Formula	Space group	Case	Functional	Remark	Result	measured
intermetallic Fe₇Co₉	I4/mmm, #139	-	GGA-PBEsol	doubtful	net magnetic moment μ 0.55 μ_B/atom	-
lithium iridium sulfide (LiIrS₂)	P-3m1, #164	-	DFT-LDA	without LO-TO splitting	highest phonon wavenumber at q = 0 (without LO–TO splitting) 367 cm^-1	-
CoPtNi2Si5	P3m1	-	PET-OMat-S (machine-learned potential)	-	atomic volume 13.6 A^3/atom	-
Ruddlesden-Popper Sr₂TiO₄	I4/mmm, #139	+3% shear strain between [110] and [001]	SCAN	doubtful	conduction-band effective mass 0.65 m₀	-
intermetallic Nb₄MoGa	P4/mcc, #124	-	HSE06 hybrid DFT	-	DOS near E_F (about ±0.4 eV) 0.751 states/eV per atom	-
Heusler Ni₂CuSn	-	-3% biaxial strain in the (111) plane	HSE06 hybrid DFT	-	atomic volume 12.5 A^3/atom	unstrained Ni2CuSn (Fm-3m): volume = 13.05 Å³/atom (diffraction)
intermetallic Ru₆Rh₄CuNi	P3m1, #156	-	r2SCAN meta-GGA	-	DOS near E_F (about ±0.4 eV) 1.097 states/eV per atom	-
intermetallic MgSc₄Al₅	P4/mmm, #123	+3% biaxial strain in the (001) plane	HSE06 hybrid DFT	-	DOS near E_F (about ±0.2 eV) 0.467 states/eV per atom; energy relative to the unstrained structure 5.659 meV/atom; avg. in-plane stress (+ = tension) 0.044 GPa	-
Mg2ZrPbO6	R3	+3% biaxial strain in the (0001) plane, other dimensions held	r2SCAN meta-GGA	-	energy relative to the unstrained structure 23.36 meV/atom; avg. in-plane stress (+ = tension) 10.36 GPa	-
intermetallic U₃Ru₂NiAl₃	P-62m, #189	-	MACE-MPA-0 (machine-learned potential)	-	atomic volume 18.1 A^3/atom	-
Sc₅AsTe₄	Immm, #71	-	GGA-PBEsol	-	Θ_D (elastic) 281.2 K	-
Sc₂GeO₅	C2/c, #15	+1% uniaxial strain along [010]	r2SCAN+rVV10	doubtful	hole effective mass (harmonic mean over directions) 2.727 m₀	-